Calculated properties

## GaVC₂ (R3m, #160)
GGA-PBE results
atomic volume: 12 Å³ per atom

## Mg2SSe (P3m1)
GW (G0W0@PBE) results
calculated electronic band gap: 4.4 eV

## TiW₃Al₂C₂ (P-3m1, #164), P-3m1 site ordering, fraction of unlike pairs = 0%
AM05 results
DOS within ~0.4 eV of EF: 0.491 states/eV per atom

## SnGe₃ (P-3m1, #164), (0001) biaxial strain, ε = +1.6%
r²SCAN results
E_strain: 5.807 meV per atom
average in-plane normal stress (+ tensile, − compressive): 2.167 GPa

## SbNbS4 (Cm)
GGA-PBEsol results
DOS within ~0.2 eV of EF: 0.234 states/eV per atom

## MgAgB2 (P-6m2), at 6 GPa
r²SCAN results
DOS within ~0.2 eV of EF: 0.255 states/eV per atom
average vF: 8.381 10⁵ m/s

## PdTe2 (P-3m1), +3.6% biaxial strain in the (0001) plane
GGA-PBE results
lowest q = 0 optical phonon frequency ν_opt (minus sign if imaginary): 61.76 1/cm

## Pd₃Fe (Pm-3m, #221), constrained to the Ni₃Fe lattice
GGA-PBEsol results
elastic tensor component C12: 609.2 GPa
elastic tensor component C44: 308.0 GPa
maximum local spin moment: 2.760 Bohr magnetons
Hill-averaged Poisson ratio: 0.364
polycrystalline P-wave velocity: 8.052 km s⁻¹
polycrystalline shear wave velocity: 3.718 km s⁻¹
observed: unstrained Pd3Fe (Cu3Au type, Pm-3m): ordered moment = 2.73 μB (for Fe, 300 K, neutron diffraction and magnetization)

## InTe, sheet, -2% biaxial strain in its plane
PET-OMat-S (machine-learned potential) results
E_strain: 5.728 meV per atom
mean in-plane 2D stress (positive = tensile): -1.147 N/m

## GeSi₂N₄ (Pm, #6), uniaxial strain ε = +1% along [010]
GGA-PBE results
longest Ge–X distance (X = first-shell neighbor): 1.866 angstrom
average transverse strain: -0.185 %

## Hg2SSe (R3m)
GGA-PBE results
calculated electronic band gap: 0.0 eV

## ScAlN₂ (P3m1, #156)
LAK results
atomic volume: 13 Å³ per atom

## In₂PAs (P-4m2, #115)
GW (G0W0@PBE) results
calculated electronic band gap: 0.6 eV

## CeNiSn (Pnma, #62)
GGA-PBEsol results
E_f: -0.6 eV per atom

## Ca₂ZrSnO₆ (P4/mmm, #123)
SevenNet-0 (machine-learned potential) results
lowest q = 0 optical phonon frequency ν_opt (minus sign if imaginary): -153.0 1/cm

## wurtzite AlSb, (11-20) biaxial strain, ε = -1%
HSE06@PBE results
calculated minimum direct energy gap: 1.487 eV
observed: unstrained AlSb (F-43m): smallest direct gap = 2.22 eV

## SnGe₂SiO₈ (P3m1, #156)
GGA-PBEsol results
remark: without LO-TO splitting
highest-frequency Γ mode without LO–TO splitting: 1129 1/cm

## AlNbO₄ (P-4m2, #115)
GW (G0W0@PBE) results
calculated minimum direct energy gap: 3.482 eV

## Ir₂PtNiSi₄ (Amm2, #38), (010) biaxial strain, ε = -3.6%
GGA-PBE results
DOS within ~0.2 eV of EF: 0.394 states/eV per atom

## ZrSiO₄ (P-4m2, #115)
GGA-PBEsol results
E_f: -2.7 eV per atom
observed: ZrSiO4 (zircon, I41/amd): formation enthalpy = -3.5092 eV/atom (298 K)

## Ba₂LiScO₄ (P4/mmm, #123), (001) biaxial strain, ε = +0.5%
GGA-PBEsol results
unit-cell parameter a: 4.129 angstrom
cell parameter along the c axis: 7.983 angstrom
mass per unit volume: 4.764 g/cc
average nearest-neighbor distance: 2.125 angstrom
shortest bond length from O to its first coordination sphere: 1.771 angstrom
longest O–X distance (X = first-shell neighbor): 2.065 angstrom

## Co₃Pd (Imm2, #44), moments aligned ferromagnetically
GGA-PBEsol results
unit-cell parameter a: 2.575 angstrom
b-axis lattice constant: 8.217 angstrom
cell parameter along the c axis: 4.407 angstrom
mass per unit volume: 10.09 g/cc
average nearest-neighbor distance: 2.490 angstrom

## WS₂, 2D form
LDA results
electron affinity χ: 3.9 eV

## Cd₇S₃Se₂Te₂ (Imm2, #44), (010) biaxial strain, ε = +0.5%
GGA-PBE results
atomic volume: 30 Å³ per atom